Formula	Symmetry	Theory	Calculated bandgap energy [eV]	experimental value
AsS	Pbcn	HSE06	1.2	AsS (P21/c): band gap 2.4 eV (single crystal, photoconductivity threshold)
ilmenite-type CoMnO3	-	r2SCAN+U	1.5	-
rock-salt CdS	-	G0W0 with spin-orbit coupling	1.4	CdS (wurtzite, zincblende): band gap 2.42 eV (300 K, direct)
V6CoPd	Pm-3	r2SCAN	0.0	-
Cr8Ru	I4/mmm	r2SCAN	0.0	-
Cu6MoO8	Pm-3	HSE06	2.4	-
Ta8Sn	I4/mmm	PBEsol	0.0	-
Na3AsSe3	P213	DD-r2SCANH with spin-orbit coupling	3.4	-